Task: estimate the DFT-PBE result for ZnAl2 (space group P-3m1) ((0001) plane strained biaxially by -3%) (remark: doubtful: the k-mesh, or the interpolation on it, may be too coarse).
Answer: minimum optical phonon frequency ω_min at the Γ point (imaginary modes negative) 84.80 cm⁻¹

Task: estimate the SevenNet-0+D3(BJ) (machine-learned potential) result for Mg2Cd2Se3Te (space group P3m1) ((0001) plane strained biaxially by +2.4%).
Answer: minimum optical phonon frequency ω_min at the Γ point (imaginary modes negative) 28.18 cm⁻¹

Task: estimate the MACE-MPA-0 (machine-learned potential) result for BaCoFeAs2 (space group I-4m2).
Answer: minimum optical phonon frequency ω_min at the Γ point (imaginary modes negative) 97.22 cm⁻¹

Task: estimate the PBE+D3(BJ) result for Al3InP4 (space group P-43m) (+0.5% uniaxial strain along [001]).
Answer: minimum optical phonon frequency ω_min at the Γ point (imaginary modes negative) 90.53 cm⁻¹

Q: What does PET-OMat-S (machine-learned potential) give for MnPtGa (space group F-43m) (cell parameters taken from MnPtSb)?
A: The minimum optical phonon frequency ω_min at the Γ point (imaginary modes negative) is 112.1 cm⁻¹.

Task: estimate the Stillinger-Weber (force field) result for zinc-blende ZnS (space group F-43m) (-1% biaxial strain in the (111) plane).
Answer: minimum optical phonon frequency ω_min at the Γ point (imaginary modes negative) 475.2 cm⁻¹

Task: estimate the MACE-MPA-0 (machine-learned potential) result for CoRuNiSi6 (space group P3m1).
Answer: minimum optical phonon frequency ω_min at the Γ point (imaginary modes negative) 71.76 cm⁻¹

Task: estimate the DFT-PBE result for 2H-SiC (space group P63mc) (at 15 GPa).
Answer: minimum optical phonon frequency ω_min at the Γ point (imaginary modes negative) 254.6 cm⁻¹ and average high-frequency dielectric constant 6.923
Experiment gives SiC (2H, P63mc) at ambient pressure an electronic permittivity of 6.51 (in the basal plane).

Task: estimate the DFT-PBE result for SrGaGeH (space group P3m1) ((10-10) plane strained biaxially by +2%).
Answer: minimum optical phonon frequency ω_min at the Γ point (imaginary modes negative) 100.1 cm⁻¹

Q: What does PET-MAD-S 1.6 (machine-learned potential) give for AgCuTa2S6 (space group Cmmm)?
A: The minimum optical phonon frequency ω_min at the Γ point (imaginary modes negative) is -118.6 cm⁻¹.

Q: What does DFT-PBEsol give for α-cristobalite SiO2 (space group P41212)?
A: The minimum optical phonon frequency ω_min at the Γ point (imaginary modes negative) is 45.15 cm⁻¹, the average high-frequency dielectric constant is 2.254, the long-wavelength index of refraction (isotropic average) is 1.501 and the refractive index difference n_e − n_o is -0.004.
In the lab, SiO2 (P41212) shows an electronic permittivity of 2.2 (along c), a refractive index of 1.487 (low-cristobalite, at 589 nm, 298 K, synthetic, mean index, white light, immersion) and a size of the birefringence of 0.003 (α-cristobalite, single crystal, average value for the natural mineral).

Task: estimate the PET-OMat-S (machine-learned potential) result for RuNiSi4 (space group R-3m).
Answer: minimum optical phonon frequency ω_min at the Γ point (imaginary modes negative) 85.25 cm⁻¹